Q: What does DFT (PBEsol) give for cubic SnSi₃C₄ (space group P4̄3m) ((111) in-plane biaxial strain of +1%, no out-of-plane cell relaxation) (remark: without LO-TO splitting)?
A: The highest phonon wavenumber at q = 0 (without LO–TO splitting) is 766 cm^-1.

Task: estimate the DFT (PBEsol) result for trigonal gallium aluminum arsenide (Ga₃AlAs₄) (space group P3m1) (remark: without LO-TO splitting).
Answer: highest phonon wavenumber at q = 0 (without LO–TO splitting) 364 cm^-1

Q: What does DFT (PBEsol) give for Na2MgSe2 (space group Ibam) (-1.2% uniaxial strain along [001]) (remark: without LO-TO splitting)?
A: The highest phonon wavenumber at q = 0 (without LO–TO splitting) is 362 cm^-1.

Task: estimate the DFT (PBEsol) result for tetragonal aluminum gallium phosphide (AlGaP₂) (space group P4̄m2) (-0.75% uniaxial strain parallel to [110]) (remark: without LO-TO splitting).
Answer: highest phonon wavenumber at q = 0 (without LO–TO splitting) 435 cm^-1

Task: estimate the PET-OMat-S (machine-learned potential) result for tetragonal La-Ag-Zn compound La₂AgZn (space group P4/mmm) (remark: without LO-TO splitting).
Answer: highest phonon wavenumber at q = 0 (without LO–TO splitting) 112 cm^-1

Task: estimate the MACE-MPA-0 (machine-learned potential) result for CuPt-ordered GaAlAs₂ (pressurized to 1.5 GPa) (remark: without LO-TO splitting).
Answer: highest phonon wavenumber at q = 0 (without LO–TO splitting) 340 cm^-1

Q: What does PBE+D3(BJ) give for 1T-titanium(IV) selenide (pressurized to 4.5 GPa) (remark: without LO-TO splitting)?
A: The highest phonon wavenumber at q = 0 (without LO–TO splitting) is 339 cm^-1.

Q: What does PBE+D3(BJ) give for t-hafnium dioxide (remark: without LO-TO splitting)?
A: The highest phonon wavenumber at q = 0 (without LO–TO splitting) is 659 cm^-1.
Experiment gives HfO2 (monoclinic, P21/c) a highest zone-centre phonon of 774 cm⁻¹ (highest Raman-active mode, Raman spectroscopy).

Q: What does MACE-MPA-0 (machine-learned potential) give for L10 PdZn (space group P4/mmm) (remark: without LO-TO splitting)?
A: The highest phonon wavenumber at q = 0 (without LO–TO splitting) is 176 cm^-1.

Q: What does GFN1-xTB (tight binding) give for orthorhombic GeSi₂ (space group Imma) (remark: without LO-TO splitting)?
A: The highest phonon wavenumber at q = 0 (without LO–TO splitting) is 441 cm^-1.

Q: What does DFT (PBEsol) give for Y2ScAlN4 (space group R3m) (remark: without LO-TO splitting)?
A: The highest phonon wavenumber at q = 0 (without LO–TO splitting) is 637 cm^-1.

Q: What does PET-OMat-S (machine-learned potential) give for orthorhombic barium titanium oxide (space group Amm2) (+3% uniaxial strain parallel to [010]) (remark: without LO-TO splitting)?
A: The highest phonon wavenumber at q = 0 (without LO–TO splitting) is 583 cm^-1.
In experiments on unstrained BaTiO3 (Amm2), the highest zone-centre phonon is 532 cm⁻¹ (Raman scattering).

Task: estimate the DFT (PBE) result for ZnIn2Se4 (space group I-4) (+2% biaxial strain in the (001) plane) (remark: without LO-TO splitting).
Answer: highest phonon wavenumber at q = 0 (without LO–TO splitting) 196 cm^-1

Task: estimate the PET-OMat-S (machine-learned potential) result for cubic Cu-Cd compound CuCd (space group Pm3̄m) (+0.5% (001) biaxial strain) (remark: without LO-TO splitting).
Answer: highest phonon wavenumber at q = 0 (without LO–TO splitting) 155 cm^-1

Task: estimate the DFT (PBEsol) result for tetragonal thallium silver iodide (TlAgI₂) (space group P4/mmm) (remark: without LO-TO splitting).
Answer: highest phonon wavenumber at q = 0 (without LO–TO splitting) 105 cm^-1

Q: What does PET-OMat-S+D3(BJ) (machine-learned potential) give for WS2 (space group P63/mmc) (+2% biaxial strain in the (0001) plane, other dimensions held) (remark: without LO-TO splitting)?
A: The highest phonon wavenumber at q = 0 (without LO–TO splitting) is 427 cm^-1.
As measured, WS2 (P63/mmc) has a highest zone-centre phonon of 438 cm⁻¹ (at 300 K, by infrared reflectance, on a pressed pellet).